Task: estimate the RPBE result for NbWMo in I4mm.
Answer: calculated bandgap energy 0.00 eV

Q: What does GW (G0W0@PBE) give for 2H-SnS2 in P-3m1 (+0.5% biaxial strain in the (0001) plane)?
A: The calculated bandgap energy is 1.86 eV.
In the lab, unstrained SnS2 (P-3m1) shows a band gap of 2.34 eV (indirect absorption edge at 5-300 K).

Task: estimate the MACE-MPA-0 (machine-learned potential) result for CaGaSiH in P3m1 ((0001) in-plane biaxial strain of +3%) (remark: without LO-TO splitting).
Answer: maximum zone-center phonon frequency (no LO-TO splitting) 1193 cm^-1

Task: estimate the DFT-PBEsol result for InAlP2 in P-4m2.
Answer: calculated lowest direct band-gap energy E_dir 1.656 eV
As measured, In0.5Al0.5P (zincblende random alloy, F-43m) has a smallest direct gap of 2.6 eV (film, low-temperature optical absorption).

Task: estimate the DFT-PBEsol result for HfZrN2 in P-6m2.
Answer: c33 557.9 GPa, c44 127.7 GPa, isotropically averaged Drude plasma energy 5.015 eV, ω_p (basal plane) 3.530 eV, intraband plasma frequency ω_p (E ∥ c) 7.109 eV and direction-averaged ρλ 13.33 10⁻¹⁶ Ω m²

Q: What does DFT-PBEsol give for strontiofluorite (strontium fluoride) (at a pressure of 10 GPa)?
A: The CBM effective mass is 0.51 m_0.

Task: estimate the DFT-PBEsol result for rock-salt zirconium mononitride in Fm-3m.
Answer: crystallographic density D_x 7.399 g/cm3, mean nearest-neighbour (NN) spacing 2.277 Å, lattice parameter along the a axis 4.554 Å and average distance from the Zr site to its 6 nearest neighbors 2.277 Å
When ZrN (Fm-3m) is measured, the density is 7.3 g/cm³ (rocksalt, X-ray density) and a = 4.56 Å (cubic, 298 K).

Task: estimate the DFT-PBEsol result for Nb2Fe2SbAs in P-4m2.
Answer: CBM effective mass 0.29 m_0

Q: What does PBEsol on HSE06 bands + SOC give for cubic BAs in F-43m (+1.2% biaxial strain in the (110) plane)?
A: The spherically averaged electron mobility μ_n (300 K) is 1503 cm²/Vs, the mean electron mobility in the plane of strain at 300 K is 1639 cm²/Vs, the electron mobility μ_e normal to the strain plane at 300 K is 1231 cm²/Vs, the direction-averaged hole drift mobility at 300 K is 4029 cm²/Vs, the mean mobility of holes parallel to the strained plane at 300 K is 2456 cm²/Vs and the μ_h (300 K, perpendicular to the strained plane) is 7174 cm²/Vs.

Task: estimate the DFT-PBEsol result for m-lanthanum niobate (at a pressure of 4 GPa).
Answer: isotropic shear modulus μ (Hill approximation) 62.41 GPa, Young's modulus E in the Hill approximation 164.9 GPa, Poisson's ratio (Hill) 0.321, polycrystalline longitudinal elastic wave velocity v_l 6.165 km/s and transverse acoustic velocity v_T in polycrystalline form 3.167 km/s

Task: estimate the DFT-PBEsol result for fluorite-type strontium chloride (remark: without LO-TO splitting).
Answer: maximum zone-center phonon frequency (no LO-TO splitting) 180 cm^-1

Task: estimate the DFT-PBEsol result for AgCuAl2 in R3m.
Answer: c13 76.03 GPa, c33 210.8 GPa, c44 50.64 GPa, Poisson's ratio (Hill) 0.329, polycrystalline longitudinal elastic wave velocity v_l 5.150 km/s and transverse acoustic velocity v_T in polycrystalline form 2.599 km/s

Task: estimate the PET-OMAD-S (machine-learned potential) result for Ba2AsCl in R-3m.
Answer: enthalpy of formation -1.70 eV atom⁻¹

Task: estimate the DFT-PBE result for NaLiN2O6 in R-3.
Answer: average volume per atom 11.5 Å³/atom

Q: What does hybrid DFT (HSE06) give for table salt (NaCl) (at a pressure of 8 GPa)?
A: The calculated bandgap energy is 7.54 eV.
Experiment gives NaCl (Fm-3m) at ambient pressure a band gap of 8.6 eV (298 K).

Task: estimate the GW (G0W0@LDA) result for zinc-blende AlP in F-43m (+1.6% biaxial strain in the (110) plane, other dimensions held).
Answer: calculated bandgap energy 2.33 eV
In experiments on unstrained AlP (zincblende, F-43m), the band gap is 2.45 eV (298 K, indirect).

Task: estimate the DFT-PBE result for AlB2-type scandium diboride (at a pressure of 3 GPa).
Answer: lowest optical phonon frequency at Γ (imaginary shown as negative) 424.4 cm^-1

Task: estimate the GW (G0W0@PBE) result for wurtzite boron phosphide (under uniaxial strain of +1% in the [0001] direction).
Answer: calculated lowest direct band-gap energy E_dir 3.648 eV
When BP (F-43m) is measured, the smallest direct gap is 4.25 eV (film, photo- and electroreflectance).

Q: What does DFT-PBE give for lithium metal (Li) in Im-3m ((111) in-plane biaxial strain of -0.75%)?
A: The N(E) within ~0.2 eV of E_F is 0.479 states/eV per atom, the mean carrier speed at the Fermi energy is 8.380 10⁵ m/s, the isotropically averaged Drude plasma energy is 6.746 eV, the ω_p (basal plane) is 6.761 eV, the intraband plasma frequency ω_p (E ∥ c) is 6.716 eV and the direction-averaged ρλ is 9.354 10⁻¹⁶ Ω m².
Experiment gives unstrained Li (Im-3m) a plasma energy of 6.4 eV (by fitting optical data) and a plasma energy of 6.4 eV (Drude fit to optical data).

Task: estimate the optB88-vdW result for B2 ruthenium aluminide.
Answer: N(E) within ~0.4 eV of E_F 0.732 states/eV per atom

Task: estimate the DFT-PBEsol result for beta-molybdenum monoboride in Cmcm.
Answer: average volume per atom 10.2 Å³/atom
Measurements on MoB (I41/amd) find a volume of 10.23 Å³/atom (diffraction).

Q: What does GW (G0W0@PBE) give for zinc-blende beryllium sulphide in F-43m?
A: The calculated lowest direct band-gap energy E_dir is 7.321 eV.

Q: What does DFT-PBE give for α-zirconium in P63/mmc (at a pressure of 1.5 GPa)?
A: The N(E) within ~0.2 eV of E_F is 1.018 states/eV per atom and the mean carrier speed at the Fermi energy is 3.303 10⁵ m/s.

Task: estimate the DFT-PBEsol result for hcp cadmium metal (at a pressure of 4 GPa).
Answer: lowest optical phonon frequency at Γ (imaginary shown as negative) 50.58 cm^-1